CaSb₂Sc (I4/mmm), +1.2% biaxial strain in the (001) plane
functional: PET-OMat-S (machine-learned potential)
E_strain: 2.222 meV/atom
average in-plane normal stress (+ tensile, − compressive): 0.991 GPa

PrRbS₂ (R-3m)
functional: LDA
density of states N(E) averaged over approximately E_F ± 0.2 eV: 2.851 states/eV per atom
average Fermi velocity: 0.324 10⁵ m/s
spin polarisation of the electronic states near the Fermi level: 100 %
largest on-site spin moment: 2.002 μ_B

MoN₂Ta₂W (P2₁/m)
functional: PBEsol
average volume per atom: 12.2 A^3/atom

C₁₄H₂₂CuN₄ (P-1)
functional: HSE06+D3(BJ)
remark: doubtful: the cell isn't fully relaxed
electron band mass: 5.98 mₑ

GdMnRuSi2 (I-4m2)
functional: PET-OMat-S (machine-learned potential)
bulk modulus B_0: 143 GPa

Br₂Hg (Cmc2₁), at 4.5 GPa
functional: LDA
average volume per atom: 24.6 A^3/atom
expt.: Br2Hg (Cmc21) at ambient pressure: volume 32.73 Å³/atom (diffraction)

Fe₂Mn₆Pd (C2/m), +1.6% biaxial strain in the (001) plane
functional: PBEsol
remark: not the ground state; doubtful
longest center-to-vertex distance in the Mn coordination polyhedron: 2.730 angstrom
relative change in the (001) interplanar spacing: -1.343 %

Sn₂V (Fddd)
functional: HSEsol
theoretical energy band gap: 0.00 eV

Bi₂Se₄Sr₃Te₂ (R-3m), on the lattice of Sr3Bi2S4Te2
functional: DD-RSH-CAM+SOC
theoretical min. direct gap: 0.331 eV

AsCa₃Cd₂P₃ (Cm)
functional: PBEsol
formation energy: -0.80 eV/atom

Ga₂GeIn₂Se₆Sn (Amm2), +2.25% biaxial strain in the (001) plane, other dimensions held
functional: HSE12s
density of states N(E) averaged over approximately E_F ± 0.4 eV: 0.340 states/eV per atom

CdHgSeTe (Pmm2), +2% biaxial strain in the (010) plane
functional: r2SCAN
E_strain: 5.092 meV/atom
average in-plane normal stress (+ tensile, − compressive): 1.324 GPa

AuNb₈ (I4/mmm), +2% biaxial strain in the (001) plane, other dimensions held
functional: r2SCAN
mean nearest-neighbor separation: 2.867 angstrom
shortest Nb–neighbor distance in the first coordination shell: 2.830 angstrom
longest center-to-vertex distance in the Nb coordination polyhedron: 3.403 angstrom

H₆Mg₂Pb (P-31m)
functional: r2SCAN
hole conductivity effective mass (directional harmonic mean): 0.390 mₑ
G_VRH: 22.97 GPa
Hill Young's modulus E_H: 58.55 GPa
elastic constant C11: 82.39 GPa
elastic constant C12: 30.87 GPa

Te₈V₅ (C2/m)
functional: PBEsol
net magnetic moment μ: 0.61 Bohr magnetons per atom

Mg2AgAlTe4 (I-42m), -0.5% biaxial strain in the (100) plane
functional: DSH
theoretical min. direct gap: 2.967 eV

CuPdSn₆ (R-3), on the lattice of CuAuSn6
functional: optB88-vdW
density of states N(E) averaged over approximately E_F ± 0.2 eV: 0.475 states/eV per atom

BaFeLa₂S₅ (I4/mcm), spins ferromagnetic
functional: HSE06
average volume per atom: 24.3 A^3/atom

STe₂Zn₃ (P1)
functional: PET-OMat-S (machine-learned potential)
bulk modulus B_0: 52 GPa

Al₄BaSe₇ (C2/c)
functional: PBEsol
formation energy: -1.02 eV/atom

Al₄Co₃Pt (P4/mmm), +1.5% uniaxial strain along [110]
functional: WC
density of states N(E) averaged over approximately E_F ± 0.2 eV: 0.381 states/eV per atom

Co₄HfZr₃ (Pmmm)
functional: PBEsol
lattice parameter a: 3.127 angstrom
length of lattice vector b: 4.413 angstrom
c-axis length: 8.884 angstrom
ρ: 9.319 g/cm3
mean nearest-neighbor separation: 2.689 angstrom

Ag2HgGeSe2Te2 (P1)
functional: OFR2
remark: doubtful: it includes the strain energy of another functional's geometry
total-energy difference E − E(ordered Fmm2): 34.78 meV/atom

Cl₅Cs₂Tl (I4mm)
functional: PBEsol
Debye temperature from elastic constants: 93.50 K

ZrScTi2V2Ru2 (P-4m2)
functional: r²SCAN+D3(BJ)
density of states N(E) averaged over approximately E_F ± 0.4 eV: 0.544 states/eV per atom
largest on-site spin moment: 2.398 μ_B

CoRh3As4S4 (R3)
functional: r2SCAN
average volume per atom: 15.8 A^3/atom

Bi₄S₇Sn (Cm), on the lattice of GeBi4S7
functional: r²SCAN+rVV10
mean nearest-neighbor separation: 2.754 angstrom
mean bond length between the Sn site and its 6 nearest neighbours: 2.815 angstrom

Ruddlesden-Popper O₄Sr₂Ti (I4/mmm), +1.5% biaxial strain in the (001) plane, other dimensions held
functional: r²SCANh
theoretical min. direct gap: 3.343 eV

MnPd₆Ti (P4/mmm)
functional: HSE06
density of states N(E) averaged over approximately E_F ± 0.2 eV: 0.474 states/eV per atom
spin polarisation of the electronic states near the Fermi level: -11.76 %
largest on-site spin moment: 4.442 μ_B

N₄Nb₂VZr (P2/m), no spin
functional: r2SCAN
average volume per atom: 10.6 A^3/atom

C₁₃H₁₇I₂N₅O₂Pt (P-1)
functional: r²SCAN+D3(BJ)
electron band mass: 3.85 mₑ

RbTaP2O8 (C2/m), +0.5% uniaxial strain along [001]
functional: PET-MAD-S 1.6 (machine-learned potential)
E_strain: 0.037 meV/atom
σ (uniaxial, tension positive): 0.150 GPa